We ran r²SCAN on Cu5Ga2Y in Immm and found that its yttrium 4d occupation number per atom is 2.1, its yttrium 4d band centre (filled states only, Fermi level at zero) is -2.40 eV, its copper 3d occupation number per atom is 9.7, its copper 3d band centre (filled states only, Fermi level at zero) is -3.21 eV, its gallium 4s occupation number per atom is 1.3 and its gallium 4s band centre (filled states only, Fermi level at zero) is -6.84 eV.
We ran r²SCAN+rVV10 on C6H3KN8O9 in P-1 and found that its atomic volume is 11.0 Å³ per atom. Experiment gives it a volume of 11.84 Å³/atom (293 K, diffraction).
When Hg2O5Pu in C2/c is calculated with r²SCAN, the mean Bader effective charge Q_B of Hg is 1.06 e, the mean Bader effective charge Q_B of Pu is 2.68 e and the mean Bader effective charge Q_B of O is -0.96 e.
When Ba3O9Pb2Sb in P-1 is calculated with r²SCAN, the mean Bader effective charge Q_B of Ba is 1.60 e, the mean Bader effective charge Q_B of Pb is 1.95 e, the mean Bader effective charge Q_B of Sb is 2.95 e and the mean Bader effective charge Q_B of O is -1.29 e.
When h-boron nitride in P63/mmc is calculated with r²SCAN+rVV10, the EFG V_zz (B) is 2.91 ×10²¹ V/m², the η_Q(B) is 0.00, the size of the B NMR quadrupolar coupling C_Q is 2.86 MHz, the highest zero-field quadrupole resonance frequency of the B nuclei is 1.43 MHz, the EFG V_zz (N) is -0.133 ×10²¹ V/m² and the η_Q(N) is 0.00. Experimentally, it has a quadrupole coupling of 2.922 MHz (for B, for ¹¹B, at room temperature, by nuclear quadrupole resonance, on a flake about 30 nm thick).
When CaAg7Ga5 in Imm2 is calculated with r²SCAN, the Ca 3d partial density of states at the Fermi level per eV per Ca atom is 0.46, the Ag 4d partial density of states at the Fermi level per eV per Ag atom is 0.052, the Ga 4s partial density of states at the Fermi level per eV per Ga atom is 0.11 and the Ga 4p partial density of states at the Fermi level per eV per Ga atom is 0.33.
When Ta4BSe5 in C2/m is calculated with r²SCAN, the enthalpy of formation is -0.92 eV atom⁻¹.
When Co5Hf4Zn in P4/mmm is calculated with r²SCAN, the density of states at the Fermi energy is 0.48 per eV per atom.
We ran r²SCAN on yttrium aluminum monoclinic in P21/c and found that its density-of-states mass of conduction electrons is 0.50 m₀, its effective DOS N_c (T = 300 K) is 8.9e+18 cm⁻³, its energy difference between the first and second conduction bands is 0.71 eV, its effective mass (holes) is 9.3 m₀, its hole density-of-states effective mass is 13 m₀ and its valence-band effective DOS at room temperature is 1.2e+21 cm⁻³.
When Ba2MoN5Nb in Cmc21 is calculated with r²SCAN, the C44 is 44.1 GPa, the C55 is 35.3 GPa and the C66 is 45.9 GPa.
When AgInZrTe3 in P21/m is calculated with r²SCAN+rVV10, the B_0 is 32 GPa.
We ran r²SCAN+rVV10 shifted to the HSE06 gap on Mo2Se2Te4W in P-6m2 and found that its zero-frequency electronic refractive index is 3.72, its ε_inf is 13.8, its refractive index at 589 nm is 4.47, its long-wavelength birefringence is 0.855, its optical anisotropy Δn (589 nm) is 1.290 and its photon energy hν at the 1 per micron onset of direct absorption is 1.49 eV.
We ran HSE on O14P4RaV2 in P-1 and found that its theoretical VBM–CBM gap is 3.22 eV.
We ran r²SCAN on CrO6PtSn in P42nm and found that its mean Bader effective charge Q_B of Pt is 1.76 e, its mean Bader effective charge Q_B of Cr is 2.07 e, its mean Bader effective charge Q_B of Sn is 2.62 e and its mean Bader effective charge Q_B of O is -1.07 e.
We ran r²SCAN+rVV10 on Br6KRb2Y in P21/c and found that its enthalpy of formation is -2.09 eV atom⁻¹.
When AuCuSSe3 in P21/m is calculated with r²SCAN, the sulfur 3p occupation number per atom is 4.7 and the occupied S 3p band center relative to the valence band maximum is -3.61 eV.